DFT results

Rb2Ni2Si2O7 (P-31m, no. 162) was studied in PBE+U, where its mean atomic volume equals 12.1 Å³ per atom.
B2NP (Cm, no. 8) (+2.4% strain applied along the [001] axis) was studied in GFN1-xTB (tight binding), where its mean atomic volume equals 9.9 Å³ per atom.
Within DFT (PBE), BaSrHf2O6 (barium strontium hafnium oxide) (I-42m, no. 121) (-1% isotropic strain within the (110) plane) is found to have a mean atomic volume of 14.3 Å³ per atom.
rubidium bromide (Pm-3m, no. 221) (-2% isotropic strain within the (001) plane) was studied in optB88-vdW, where its mean atomic volume equals 33.9 Å³ per atom. In the lab, unstrained RbBr (Fm-3m) shows a volume of 40.65 Å³/atom (diffraction).
Within PET-OMat-S (machine-learned potential), γ-Ge3N4 (Fd-3m) is found to have a mean atomic volume of 10.2 Å³ per atom.
cubic trivanadium silicide (+0.5% isotropic strain within the (001) plane) was studied in DFT (PBEsol), where its mean atomic volume equals 12.6 Å³ per atom. In the lab, unstrained V3Si (Pm-3n) shows a volume of 13.24 Å³/atom (diffraction).
MgZn5O6 (magnesium zinc oxide) (P3m1, no. 156) was studied in SevenNet-0 (machine-learned potential), where its mean atomic volume equals 12.4 Å³ per atom.
strontium titanium oxide (P4mm, no. 99) was studied in DFT (PBE), where its mean atomic volume equals 12.3 Å³ per atom. As measured, SrTiO3 (Pm-3m) has a volume of 11.85 Å³/atom (diffraction).
Within BLYP, ordered Ge0.5Si0.5O2 (Cc, no. 9) (+1% isotropic strain within the (100) plane) is found to have a mean atomic volume of 15.7 Å³ per atom.
AlInO3 (aluminum indium oxide) (P63/mmc, no. 194) was studied in DFT (LDA), where its mean atomic volume equals 10.6 Å³ per atom.
Within DFT (r2SCAN), half-Heusler LiMgP (+0.5% strain applied along the [110] axis) is found to have a mean atomic volume of 17.9 Å³ per atom.
CdI2-type cobalt diiodide was studied in DFT (LDA) (remark: not the ground state; doubtful), where its mean atomic volume equals 23.8 Å³ per atom.
ZrPt2Se6 (zirconium platinum selenide) (P-3m1, no. 164) was studied in GFN1-xTB (tight binding) (remark: doubtful: it relaxed to a cell whose proportions differ from the given one's by over 8%), where its mean atomic volume equals 20.3 Å³ per atom.
Within DFT (r2SCAN), wurtzite HgS (P63mc) is found to have a mean atomic volume of 26.4 Å³ per atom. Experimentally, HgS (F-43m) has a volume of 25.05 Å³/atom (diffraction).
intermetallic TiW2AlCo8 (P3m1, no. 156) was studied in DFT (PBEsol), where its mean atomic volume equals 11.7 Å³ per atom.
Sn2Ge5S7 (C2/m) was studied in WC, where its mean atomic volume equals 21.0 Å³ per atom.